Crystal  Symmetry  Functional  Remark  Result  observed
SbO2  Pna21  BEEF-vdW  -  volume 13.8 Å³ per atom  volume 12.83 Å³/atom (diffraction)
Li2In2SiS6  Cc  HSE06  -  energy of formation -0.98 eV per atom  -
MgTe2O5  Pbcn  revPBE+D3  -  electronic permittivity 4.61  -
rock-salt LiBr  Fm-3m  PBE+D3  without LO-TO splitting  top optical phonon 186 cm⁻¹  LiBr (Fm-3m): highest zone-centre phonon 170 cm⁻¹ (film, far-infrared transmission)